{"compound": "zinc-blende CdSe", "space_group": "F-43m", "measured": "band gap = 1.7 eV (sphalerite, 300 K, direct)", "method": "HSE06@PBE", "computed widest band gap in the vicinity of the Fermi level [eV]": 1.233, "computed E_LUMO − E_HOMO [eV]": 1.233}
{"compound": "GeSi2O6", "space_group": "C2", "method": "HSE06@PBE", "computed widest band gap in the vicinity of the Fermi level [eV]": 6.693, "computed E_LUMO − E_HOMO [eV]": 6.693}
{"compound": "K2NaCl3", "space_group": "P-3m1", "system": "Rb substituting for K, 1 in 8", "method": "DFT-HSE06", "computed widest band gap in the vicinity of the Fermi level [eV]": 6.508, "computed E_LUMO − E_HOMO [eV]": 6.508}
{"compound": "ordered In0.5Ga0.5S", "space_group": "P-6m2", "system": "Cd_In defect, 12.5% Cd doping", "method": "PBE+D3(BJ)", "computed widest band gap in the vicinity of the Fermi level [eV]": 0.694, "computed E_LUMO − E_HOMO [eV]": 0.000}
{"compound": "corundum-type In2O3", "space_group": "R-3c", "system": "Sn substituting for In, 1 in 16", "measured": "undoped In2O3 (corundum (α), R-3c): optical gap = 3.7 eV", "method": "DFT (LDA)", "computed widest band gap in the vicinity of the Fermi level [eV]": 1.090, "computed E_LUMO − E_HOMO [eV]": 0.000}
{"compound": "Ga4Te3S", "space_group": "P1", "method": "DFT-HSE06", "computed widest band gap in the vicinity of the Fermi level [eV]": 1.422, "computed E_LUMO − E_HOMO [eV]": 1.422}
{"compound": "niningerite (MgS)", "system": "neutral Li_i defect, 32-atom host supercell", "method": "WC", "computed widest band gap in the vicinity of the Fermi level [eV]": 2.685, "computed E_LUMO − E_HOMO [eV]": 0.000}
{"compound": "ordered Ga0.5Al0.5N", "space_group": "P3m1", "method": "DFT-PBE", "computed widest band gap in the vicinity of the Fermi level [eV]": 2.435, "computed E_LUMO − E_HOMO [eV]": 2.435}
{"compound": "ordered Cd0.5Zn0.5S0.5Se0.5", "space_group": "Pmm2", "system": "+0.75% biaxial strain in the (100) plane, {100} in the parent tetragonal cell", "measured": "Cd0.5Zn0.5S0.5Se0.5 (wurtzite, P63mc): band gap = 2.45 eV (film, 300 K, optical transmission)", "method": "HSE06@PBE", "computed widest band gap in the vicinity of the Fermi level [eV]": 1.840, "computed E_LUMO − E_HOMO [eV]": 1.840}
{"compound": "ordered Ga0.25Al0.75N", "space_group": "P3m1", "measured": "Ga0.25Al0.75N (alloy, wurtzite, P63mc): band gap = 5.25 eV (film, 300 K, deep-UV photoluminescence)", "method": "PBE0", "computed widest band gap in the vicinity of the Fermi level [eV]": 5.661, "computed E_LUMO − E_HOMO [eV]": 5.661}
{"compound": "GaAl5N6", "space_group": "P3m1", "method": "HSEsol", "computed widest band gap in the vicinity of the Fermi level [eV]": 4.798, "computed E_LUMO − E_HOMO [eV]": 4.798}
{"compound": "ordered GaP0.25As0.5Sb0.25", "space_group": "I-4", "system": "Sn_Sb defect, 1-in-4 replacement", "method": "DFT-r2SCAN", "computed widest band gap in the vicinity of the Fermi level [eV]": 0.601, "computed E_LUMO − E_HOMO [eV]": 0.000}